Calculated properties

Formula, Symmetry, Case, Functional, Remark, Result, expt.
monoclinic Ag2Au3, "C2/m, monoclinic", under 8 GPa, GGA-PBEsol, -, lowest zone-centre optic mode frequency (negative when imaginary) 73.02 1/cm, -
trigonal WNbSiC3, "P3m1, trigonal", +0.8% (10-10) biaxial strain, HSE, -, calculated electronic band gap 0.00 eV, -
orthorhombic ordered RbBr0.75I0.25, "Cmmm, orthorhombic", -, GGA-PBEsol, -, εs 5.5, -
trigonal Zn5BeS3Te3, "P3m1, trigonal", -, LDA, doubtful: it includes the strain energy of another functional's geometry, formation energy -0.57 eV atom⁻¹, -
CoFI, P21/m, -, PBEsol+SOC, -, density of electronic states g(E) within roughly 0.2 eV on either side of the Fermi level 0.917 states/eV per atom; maximum site-projected spin moment 2.454 μ_B; largest orbital moment magnitude on any atom 0.201 μ_B, -
tetragonal InRu3SiGe, "I4/mmm, tetragonal", -, PET-OMat-S (machine-learned potential), -, lowest zone-centre optic mode frequency (negative when imaginary) -41.63 1/cm, -
HfCuAg, I4mm, -, GGA-PBEsol, -, density of electronic states g(E) within roughly 0.2 eV on either side of the Fermi level 0.558 states/eV per atom; average electron speed at the Fermi level 2.641 10⁵ m/s; VRH shear modulus G 31.00 GPa; E_Hill 86.76 GPa; elastic stiffness c11 152.8 GPa; elastic stiffness c12 149.9 GPa, -
SrCaBi2O6, R3, -, HSE, -, mean atomic volume 15.2 A^3/atom, -
Cs2Sn2Br2Cl3I, Amm2, -, HSE, -, mean nearest-neighbour distance of Br 2.964 angstrom, -
rhombohedral barium carbonate (BaCO3), "R3m, rhombohedral", "+1% (0001) biaxial strain, out-of-plane dimension fixed", MACE-MPA-0+D3(BJ) (machine-learned potential), -, total energy per atom referenced to zero strain 1.482 meV atom⁻¹; half-trace of the in-plane stress tensor (compression negative) 1.486 GPa, -
tetragonal GaInLi2Se4, "I-4, tetragonal", under 6 GPa, B3LYP, -, calculated smallest direct gap 3.374 eV, -
CuAlS2, P3m1, -, HSE, -, mean atomic volume 16.6 A^3/atom, CuAlS2 (I-42d): volume 18.57 Å³/atom (diffraction)
SnCd2Zn2Te5, R3m, -, GGA-PBEsol, without LO-TO splitting, highest optical phonon frequency at Γ 179 1/cm, -
tetragonal HgPb4TeSe4, "I4/m, tetragonal", -, GGA-PBEsol, -, lowest zone-centre optic mode frequency (negative when imaginary) 19.64 1/cm, -
monoclinic InNaRb2Br4, "P2/m, monoclinic", -, GGA-PBEsol, -, formation energy -1.50 eV atom⁻¹, -
monoclinic rhodium bromide (RhBr3), "C2/m, monoclinic", -, rVV10, -, mean atomic volume 26.6 A^3/atom, -
tetragonal Al3PtRh2, "P4/mmm, tetragonal", -, r²SCAN, -, "density of electronic states g(E) within roughly 0.2 eV on either side of the Fermi level 0.413 states/eV per atom; Drude ħω_p (rms average over x, y and z) 5.651 eV; in-plane Drude plasma frequency 6.269 eV; free-carrier plasma energy in the c direction 4.145 eV; orientationally averaged ρλ figure of merit 11.14 10⁻¹⁶ Ω m²; basal-plane ρλ 8.633 10⁻¹⁶ Ω m²", -
tetragonal Rh2CaSrGe2, "P4mm, tetragonal", -, PET-OMat-S (machine-learned potential), without LO-TO splitting, highest optical phonon frequency at Γ 226 1/cm, -
rhombohedral Cd3Mg2S3Se2, "R3m, rhombohedral", -, GGA-PBEsol, doubtful, εs 9.0, -
monoclinic ordered Sc2Se2.5S0.5, "Pm, monoclinic", -, GGA-PBEsol, doubtful, εs 19.5, -
monoclinic Zn2SrCl4F2, "C2/m, monoclinic", -, AM05, doubtful: it includes the strain energy of another functional's geometry, SrZn2F6–SrZn2Cl6 mixing energy (C2/m endmembers as reference) 53.13 meV atom⁻¹, -
tetragonal Al2GeS, "I-42d, tetragonal", "-1.5% (110) biaxial strain, out-of-plane dimension fixed", PBE0+SOC, without LO-TO splitting, highest optical phonon frequency at Γ 413 1/cm, -
rhombohedral SnPbSSe, "R3m, rhombohedral", "+2.4% (0001) biaxial strain, out-of-plane dimension fixed", PBE0-1/3, "doubtful: the cells may differ in a second way, such as a distortion that only some of them made, so their differences needn't come from the stated change", calculated electronic band gap 1.61 eV, -
triclinic BiInNa2IBr5, "P1, triclinic", -, GGA-PBEsol, -, polycrystalline transverse sound velocity 1.051 km/s; Debye temperature derived from elastic moduli 108.3 K, -